First-principles data

compound  symmetry  case  theory  refractive index at λ = 589 nm from the Bethe–Salpeter equation  measured
Pb2AlNbO6  Fm-3m  -  HSE06+BSE  2.735  -
w-BN  -  -4.5% uniaxial strain along [11-20]  G0W0+BSE  2.187  unstrained BN (phase not stated): refractive index = 2.0727 (at 1.22364e+06 nm, at 245 GHz)
ScZn2SbO6  R3  +2.4% uniaxial strain along [0001]  HSE06+BSE  2.063  -
YInSi2O7  C2  -  HSE06+BSE  1.880  -
Ca4GeS5  I4  at 2 GPa  HSE06+BSE  2.744  -
CuAgB2S4  I-4  +2.4% biaxial strain in the (100) plane, other dimensions held  HSE06+BSE  2.861  -
MgCdZn2S4  P-42m  +2% biaxial strain in the (001) plane, other dimensions held  HSE06+BSE  2.612  -
HfZrO4  Pmmn  -  HSE06+BSE  2.305  -
GaAl3N4  P-43m  -  HSE06+BSE  2.271  -
orthorhombic MgSiN2  -  +1.6% biaxial strain in the (001) plane, other dimensions held  HSE06+BSE  2.161  -
HfSn2GeO8  Cmm2  -  G0W0+BSE  2.057  -
sinoite (Si2N2O)  -  -3% biaxial strain in the (010) plane  HSE06+BSE  1.904  unstrained Si2N2O (Cmc21): refractive index = 1.855 (at 589 nm, middle principal value)
AlN  R3m  at 5 GPa  HSE06+BSE  2.162  AlN (wurtzite, P63mc) at ambient pressure: refractive index = 2.15 (300 K, infrared)
cubic BaZrO3  -  +2% uniaxial strain along [001]  G0W0+BSE  2.240  -
SrSc2O4  Pnma  -  HSE06+BSE  2.043  -
SrMgSSe  R3m  -  HSE06+BSE  2.545  -
Sr2Ga2Al2TeS7  Cm  -  HSE06+BSE  2.526  -
Zn2ScIn3O8  R-3m  -  HSE06+BSE  2.103  -
BaSr3O4  Pm-3m  -  HSE06+BSE  2.020  -
Mg3SeS2  Cmcm  -  HSE06+BSE  2.595  -
L-Mg2NF  -  -  HSE06+BSE  2.005  -
BeAg2I3Br  Cm  -  HSE06+BSE  2.280  -
CdIn2SiO6  R3  -  HSE06+BSE  2.095  -
CaAl2S4  I422  on the lattice of SrAl2S4  HSE06+BSE  2.375  -